First-principles data

When TcTiSi (P-62m, No. 189) is calculated with r2SCAN meta-GGA, the cell volume per atom is 14.2 Å³ per atom. We ran PBE0 on CO2 (Cmce, No. 64) and found that its cell volume per atom is 18.1 Å³ per atom. In experiments on CO2 (Pa-3), the volume is 14.82 Å³/atom (150 K, diffraction).